formula  space group  measured  theory  enthalpy of formation [eV atom⁻¹]
chalcopyrite silver gallium ditelluride  -  formation enthalpy -119.6 kJ/mol (298 K, EMF)  r²SCAN+rVV10  -0.3
trigonal LuAlCO  P3m1, no. 156  -  r2SCAN meta-GGA  -1.9
trigonal Ba2Pd4Sb2S  P-3m1, no. 164  -  r2SCAN meta-GGA  -1.1
trigonal Ac2Hf3O9  P-3c1, no. 165  -  r2SCAN meta-GGA  -3.8
Li3TaS4  I-42m  -  r2SCAN meta-GGA  -1.4
hexagonal Pd2SbPo  P-6m2, no. 187  -  r2SCAN meta-GGA  -0.3
hexagonal Sc2W2AlC2N  P63/mmc, no. 194  -  r2SCAN meta-GGA  -0.8
Na2Li4Br3Cl3  Cm  -  r2SCAN meta-GGA  -1.9
AuCu3-type YSn3  -  formation enthalpy -209.2 kJ/mol (calorimetry)  r2SCAN meta-GGA  -0.4
orthorhombic gallium(I) chloride (GaCl)  Cmcm, no. 63  -  r2SCAN meta-GGA  -0.7
rhombohedral InSbSe3  R3m, no. 160  -  r2SCAN meta-GGA  -0.5
tetragonal Ba2Mg2Hg  I4/mmm, no. 139  -  r2SCAN meta-GGA  -0.1
orthorhombic dilithium phosphate (Li2HPO4)  Pmn21, no. 31  -  DFT (PBEsol)  -2.2
trigonal NbAg4S2  P321, no. 150  -  r²SCAN+rVV10  -0.5
rhombohedral LaIrS6  R-3, no. 148  -  r2SCAN meta-GGA  -0.9
Y4PtTe3  Pm-3m  -  r²SCAN+rVV10  -1.4
rhombohedral CNI  R3m, no. 160  formation enthalpy 39.71 kcal/mol (298 K)  r²SCAN+rVV10  0.6
trigonal AcGaTeO6  P312, no. 149  -  r2SCAN meta-GGA  -2.3
tetragonal AuPbBi  I4mm, no. 107  -  r²SCAN+rVV10  0.0
trigonal Zr2Pb2AsS2  P-3m1, no. 164  -  r²SCAN+rVV10  -1.1
cubic Li2CaHg  Fm-3m, no. 225  -  r²SCAN+rVV10  -0.2
AgIn2Se3I  P1  -  r²SCAN+rVV10  -0.5
chalcopyrite CdSnAs2  I-42d  formation enthalpy -60.7 kJ/mol, or -0.157 eV/atom  r²SCAN+rVV10  -0.2
orthorhombic Ge2ON2  Pbcn, no. 60  -  r2SCAN meta-GGA  -0.6